Simulation summary

r2SCAN meta-GGA run on Ti3SiN2 (No. 194) finished: mean atomic volume = 11.3 Å³/atom
r2SCAN meta-GGA run on Bi7Ta3O18 (C2/m) finished: mean atomic volume = 14.6 Å³/atom [measured: volume = 14.47 Å³/atom (293 K, diffraction)]
r2SCAN meta-GGA run on Li5CuAl2 intermetallic (No. 55) finished: mean atomic volume = 15.6 Å³/atom
HSE06 hybrid DFT run on magnesium niobium nitride Mg2NbN3 (No. 14) finished: mean atomic volume = 10.4 Å³/atom
r2SCAN meta-GGA run on SrRhSn3 intermetallic (No. 107) finished: mean atomic volume = 25.7 Å³/atom
r2SCAN meta-GGA run on Al2Ir2O7 (I-4m2) finished: mean atomic volume = 9.9 Å³/atom
r2SCAN+U run on Cu5(SeO3)4Cl2 (No. 14) finished: mean atomic volume = 15.0 Å³/atom [measured: volume = 14.88 Å³/atom (293 K, diffraction)]
r2SCAN meta-GGA run on lithium strontium orthosilicate (No. 152) finished: mean atomic volume = 11.3 Å³/atom
HSE06 hybrid DFT run on barium metatantalate (No. 55) finished: mean atomic volume = 13.9 Å³/atom
r2SCAN+U run on CuMg(SO4)2 (P21/c) finished: mean atomic volume = 11.5 Å³/atom
r2SCAN meta-GGA run on Gd5Te7 (P-1) finished: mean atomic volume = 35.1 Å³/atom
HSE06 hybrid DFT run on indium metaphosphate (No. 2) finished: mean atomic volume = 15.6 Å³/atom [measured: InP3O9 (Cc): volume = 13.12 Å³/atom (diffraction)]
r2SCAN meta-GGA run on Y3Ag3Al8 intermetallic (No. 71) finished: mean atomic volume = 19.3 Å³/atom
r2SCAN+U+rVV10 run on Ca2Cu(PO4)2 (No. 12) finished: mean atomic volume = 12.6 Å³/atom
r2SCAN meta-GGA run on BaAg2GeS4 (P3121) finished: mean atomic volume = 24.6 Å³/atom [measured: BaAg2GeS4 (I-42m): volume = 23.36 Å³/atom (diffraction)]
HSE06 hybrid DFT run on potassium palladium phosphide K2PdP2 (No. 63) finished: mean atomic volume = 26.8 Å³/atom [measured: volume = 26.05 Å³/atom (diffraction)]
r2SCAN meta-GGA run on magnesium zinc selenide MgZn3Se4 (No. 121) finished: mean atomic volume = 23.6 Å³/atom
r2SCAN+rVV10 run on YTlSn (I41/amd) finished: mean atomic volume = 25.9 Å³/atom
r2SCAN meta-GGA run on calcium niobium oxide Ca4Nb2O9 (No. 165) finished: mean atomic volume = 13.4 Å³/atom
HSE06 hybrid DFT run on zircon-type yttrium arsenate (No. 141) finished: mean atomic volume = 13.1 Å³/atom [measured: volume = 12.40 Å³/atom (diffraction)]
r2SCAN+rVV10 run on cadmium zinc selenide Cd4ZnSe5 (No. 160) finished: mean atomic volume = 27.2 Å³/atom
revTPSS run on tantalum vanadium silicide Ta2V3Si (No. 194) finished: mean atomic volume = 14.3 Å³/atom
r2SCAN+rVV10 run on Al2Ge4O11 (No. 2) finished: mean atomic volume = 13.4 Å³/atom
r2SCAN+rVV10 run on RbPSe3 (P3121) finished: mean atomic volume = 29.8 Å³/atom [measured: volume = 29.22 Å³/atom (100 K, diffraction)]